Calculated properties

rhombohedral Ni₄GeSi₃ (No. 146), -1.5% biaxial strain in the (0001) plane by PBEsol → calculated E_g 0.00 eV
β-gallium nitride, -2.4% biaxial strain in the (110) plane by GW (G0W0 from PBE) → calculated E_g 3.03 eV [measured: unstrained GaN (cubic, F-43m): band gap = 3.23 eV (300 K)]
trigonal NiAl₂ (No. 164), -2.4% uniaxial strain along [0001] by PBEsol → calculated E_g 0.00 eV
WMoTe₄, sheet, +1% biaxial strain in its plane by PBEsol → calculated E_g 1.07 eV
hexagonal InGaS₂ (No. 187) by GW (G0W0 from PBE) → calculated E_g 1.83 eV
cubic Cs₂WTlF₆ (No. 225) by PBEsol → calculated E_g 0.00 eV
RuPdPtNi (Pmmm) by PBE → calculated E_g 0.00 eV
Lu3ScAg4 (Im-3m), on the lattice of ScCd3Ag4 by PBE → calculated E_g 0.00 eV
tetragonal strontium gallium tantalate (No. 87) by LAK → calculated E_g 4.86 eV
Ta3WSi8 (C2) by r²SCAN → calculated E_g 0.00 eV
monoclinic Sc₅InN₆ (No. 10), +2.4% biaxial strain in the (001) plane by HSE06 → calculated E_g 1.46 eV
trigonal CdZnS₂ (No. 156) by PBE0@PBE → calculated E_g 3.16 eV
trigonal In₈Te₂Se₃S₃ (No. 156), +1.6% uniaxial strain along [1-100] by PBE+D3(BJ) (remark: doubtful: the gap is so narrow that the bands may be crossed or inverted) → calculated E_g 0.08 eV
tetragonal TiNbCo₄Al₂ (No. 115), -0.5% biaxial strain in the (001) plane by PBEsol → calculated E_g 0.00 eV
Sn2GeSiO8 (Cmm2), +2% biaxial strain in the (001) plane, other dimensions held by HSE06@PBE → calculated E_g 2.61 eV
orthorhombic ZrTiSi₂ (No. 59), at 8 GPa by PBE → calculated E_g 0.00 eV
rhombohedral V₂Mo₂O₁₁ (No. 166), -0.5% uniaxial strain along [0001] by PBE0 → calculated E_g 2.44 eV
monoclinic ferrous chloride (No. 12), +1.5% biaxial strain in the (001) plane by PBEsol (remark: not the ground state) → calculated E_g 0.00 eV
AgLaI4 (Pmc21) by LDA → calculated E_g 1.74 eV
tetragonal YScInN₃ (No. 107) by LDA → calculated E_g 0.59 eV
orthorhombic cesium copper tribromide (No. 20), -1.5% biaxial strain in the (010) plane by PBE0 → calculated E_g 1.21 eV [measured: unstrained CsCuBr3 (orthorhombic, face-sharing octahedral dimers, C2221): band gap = 1.8 eV (powder, 300 K, diffuse reflectance UV-Vis)]
monoclinic PdNiGeSi (No. 6), +5.4% shear strain between [100] and [010] by PBEsol → calculated E_g 0.00 eV
monoclinic As₃Sb (No. 6), +1.6% uniaxial strain along [001], other dimensions held by r2SCAN+rVV10 → calculated E_g 0.00 eV
Hf2VCN2 (Imm2), -4.5% biaxial strain in the (010) plane by WC (remark: not the ground state; doubtful) → calculated E_g 0.00 eV
hexagonal YLaCl₆ (No. 174), +2% biaxial strain in the (0001) plane by HSE03 → calculated E_g 5.15 eV
cubic PdAl (No. 221), on the lattice of PdIn by PBE → calculated E_g 0.00 eV
orthorhombic Na₅LiS₆ (No. 38) by HSE06@PBE → calculated E_g 1.68 eV
tetragonal Ba₂TiTe₄ (No. 139), on the lattice of Ba2ZrTe4 by PBEsol → calculated E_g 0.00 eV
monoclinic InAl₂AsBi₂ (No. 8) by HSE06 → calculated E_g 0.00 eV
Co3NiSi8 (R-3m), -3% uniaxial strain along [1-100] by LDA → calculated E_g 0.00 eV
trigonal YScAlN₃ (No. 156) by HSE06 → calculated E_g 1.32 eV
bridgmanite (MgSiO3) (Pnma) by HSE06@PBE → calculated E_g 8.30 eV [measured: MgSiO3 (enstatite, Pbca): band gap = 8.8 eV (300 K, normal-incidence specular reflectance)]